According to PBEsol, InLi3O2 [Cmme] has a formation enthalpy of -1.29 eV atom⁻¹.
At the PBEsol level, MgCr4S6 [R-3] shows a formation enthalpy of -0.75 eV atom⁻¹.
At the PET-OMAD-S (machine-learned potential) level, Mo2S3Se [P3m1] (remark: doubtful: it includes the strain energy of another functional's geometry) shows a formation enthalpy of -0.90 eV atom⁻¹.
At the vdW-DF level, ZrNbC2 [P4/mmm] shows a formation enthalpy of -0.85 eV atom⁻¹.
According to PBE, rock-salt SiC has a formation enthalpy of 0.47 eV atom⁻¹. In experiments on SiC (β, cubic, F-43m), the formation enthalpy is -65.3 kJ/mol (298 K).
At the MACE-MPA-0 (machine-learned potential) level, HfZrO4 [Pmmn] shows a formation enthalpy of -3.59 eV atom⁻¹.
According to LDA, NaCsTe [P4/nmm] has a formation enthalpy of -0.84 eV atom⁻¹.
At the PET-OMAD-S (machine-learned potential) level, WMoN2 [P3m1] shows a formation enthalpy of -0.51 eV atom⁻¹.
According to PBE, Ni7Ag2Cu19 [P4/mmm] has a formation enthalpy of 0.05 eV atom⁻¹.
At the WC level, a sheet of Bi6SSe4Te4 (remark: doubtful: it includes the strain energy of another functional's geometry) shows a formation enthalpy of -0.28 eV atom⁻¹.
According to r²SCAN+rVV10, AsPSeTe2 [R3m] has a formation enthalpy of 0.05 eV atom⁻¹.
At the PBE level, ScFe4Al8 [I4/mmm] shows a formation enthalpy of -0.42 eV atom⁻¹.
At the PBE level, cassiterite (SnO2) shows a formation enthalpy of -1.57 eV atom⁻¹. As measured, it has a formation enthalpy of -1.995 eV/atom (298 K).
According to r²SCAN+rVV10, MoVP2Br2 [P-6m2] has a formation enthalpy of -0.16 eV atom⁻¹.
At the PBEsol level, LaGaO3 [C2/m] shows a formation enthalpy of -2.68 eV atom⁻¹.
At the r2SCAN level, InGa4P2Sb3 [R3m] (remark: doubtful: it includes the strain energy of another functional's geometry) shows a formation enthalpy of -0.27 eV atom⁻¹.
At the SCAN level, BaSr2Ru3O9 [P4/mmm] (remark: doubtful: it includes the strain energy of another functional's geometry) shows a formation enthalpy of -2.06 eV atom⁻¹.
According to optB88-vdW, LuMgAlC2 [P-4m2] (remark: doubtful: it includes the strain energy of another functional's geometry) has a formation enthalpy of 0.02 eV atom⁻¹.
At the MS2 level, Sn2ZnS3 [P3m1] (remark: doubtful: it includes the strain energy of another functional's geometry) shows a formation enthalpy of -0.40 eV atom⁻¹.
According to r²SCAN+rVV10, FeZnO2 [P4mm] (remark: doubtful: it relaxed to a cell whose proportions differ from the given one's by over 8%) has a formation enthalpy of -1.13 eV atom⁻¹.
At the PBE+D3(BJ) level, NaMgHCl2 [P2/m] shows a formation enthalpy of -1.37 eV atom⁻¹.
At the PBEsol level, Zr4Ti3N7 [C2/m] shows a formation enthalpy of -1.91 eV atom⁻¹.
At the vdW-DF-cx level, rutile-type WO2 shows a formation enthalpy of -2.07 eV atom⁻¹. In experiments on WO2 (P21/c), the formation enthalpy is -589.6 kJ/mol, or -2.037 eV/atom (298 K, Kubaschewski thermochemical tables).
According to vdW-DF-cx, Nb4BPTe2 [P-3m1] (remark: doubtful: it includes the strain energy of another functional's geometry) has a formation enthalpy of -0.50 eV atom⁻¹.
At the rSCAN level, chalcopyrite CuAlS2 (remark: doubtful: it includes the strain energy of another functional's geometry) shows a formation enthalpy of -0.99 eV atom⁻¹.
According to PBE, FeGa4 [Im-3m] (remark: doubtful) has a formation enthalpy of -0.12 eV atom⁻¹.
According to PBEsol, InAlCO [P6_3mc] has a formation enthalpy of -0.67 eV atom⁻¹.
At the PBEsol level, BaAlGe [P-6m2] shows a formation enthalpy of -0.51 eV atom⁻¹.
According to PBEsol, ScMn2AlAs [I4mm] has a formation enthalpy of -0.39 eV atom⁻¹.
At the RPBE level, TaNbC2 [P4/mmm] shows a formation enthalpy of -0.65 eV atom⁻¹.
According to PBE, Li2Co3BiO8 [R-3m] (remark: doubtful: it includes the strain energy of another functional's geometry) has a formation enthalpy of -1.25 eV atom⁻¹.
At the SevenNet-0 (machine-learned potential) level, Ni2Cu5 [R-3m] shows a formation enthalpy of 0.01 eV atom⁻¹.